First-principles data

Be2LiBS4 (space group Pc, No. 7)
functional: GGA-PBE
volume per atom: 15 Å³/atom

CsMnO4H4 (space group P-1, No. 2)
functional: r2SCAN+rVV10
volume per atom: 11 Å³/atom

La2S3 (space group Pnma, No. 62)
functional: GGA-PBE
volume per atom: 25 Å³/atom
expt.: volume = 25.78 Å³/atom (diffraction)

OsFeO4 (space group P21212, No. 18)
functional: r2SCAN+U
volume per atom: 11 Å³/atom

MgLa2Ge2 (space group P4/mbm, No. 127)
functional: r²SCAN
volume per atom: 26 Å³/atom

PdCs2Br6 (space group Fm-3m, No. 225)
functional: GGA-PBE
volume per atom: 37 Å³/atom

Ta3GaC2 (space group P-3m1)
functional: r²SCAN
volume per atom: 13 Å³/atom

KTiCl3 (space group P63/mmc)
functional: r²SCAN
volume per atom: 26 Å³/atom

Zr6SiSb2 (space group P-62m)
functional: r²SCAN
volume per atom: 22 Å³/atom

RuFe3Cs4O8 (space group P-4, No. 81)
functional: r²SCAN
volume per atom: 19 Å³/atom

FePO4 (space group Pna21, No. 33)
functional: r²SCAN
volume per atom: 19 Å³/atom
expt.: FePO4 (P3121): volume = 13.73 Å³/atom (diffraction)

PbTl2Cl6 (space group P21/c, No. 14)
functional: r2SCAN+rVV10
volume per atom: 28 Å³/atom

Fe3YSr2O8 (space group P4/mmm, No. 123)
functional: r2SCAN+U
volume per atom: 12 Å³/atom
expt.: volume = 12.52 Å³/atom (diffraction)

Hf2Ni3Be14 (space group R-3m)
functional: r²SCAN
volume per atom: 10 Å³/atom

Li4CrTiO6 (space group C2)
functional: r²SCAN
volume per atom: 9 Å³/atom

Y2Co11Ni6 (space group R-3m)
functional: r²SCAN
volume per atom: 12 Å³/atom

Ta4Co5Si3 (space group C2/m)
functional: r²SCAN
volume per atom: 13 Å³/atom

Pd2YB2C (space group I4/mmm, No. 139)
functional: r²SCAN
volume per atom: 13 Å³/atom

Tl3CoCl6 (space group R-3)
functional: r2SCAN+U
volume per atom: 27 Å³/atom

Ni2B7P11 (space group Imm2, No. 44)
functional: GGA-PBE
volume per atom: 12 Å³/atom

Al3AuY (space group I4mm, No. 107)
functional: GGA-PBE
volume per atom: 20 Å³/atom

Mg3Ag2C9Cl8 (space group P-3m1, No. 164)
functional: r2SCAN+rVV10
volume per atom: 17 Å³/atom

PtRb2Br4 (space group P4/mmm, No. 123)
functional: r2SCAN+rVV10
volume per atom: 36 Å³/atom

CsIO4 (space group P4/nbm, No. 125)
functional: r²SCAN
volume per atom: 22 Å³/atom
expt.: CsIO4 (Pnma): volume = 21.20 Å³/atom (diffraction)

AlZn2BaP3 (space group P42/mmc, No. 131)
functional: LAK
volume per atom: 23 Å³/atom

Hg3Cs2Te4 (space group P42/mcm, No. 132)
functional: r2SCAN+rVV10
volume per atom: 37 Å³/atom

Bi4Co3TcO12 (space group Pmm2)
functional: r²SCAN
volume per atom: 14 Å³/atom

SrTlCs2Br5 (space group C2, No. 5)
functional: r²SCAN
volume per atom: 42 Å³/atom

Sr2NH (space group R-3m)
functional: GGA-PBE
volume per atom: 20 Å³/atom

RuNaCsO3 (space group Cmcm, No. 63)
functional: r²SCAN
volume per atom: 16 Å³/atom

ZnTi2 (space group P63/mmc, No. 194)
functional: GGA-PBEsol
volume per atom: 16 Å³/atom

SrKCsI4 (space group Imma, No. 74)
functional: r²SCAN
volume per atom: 56 Å³/atom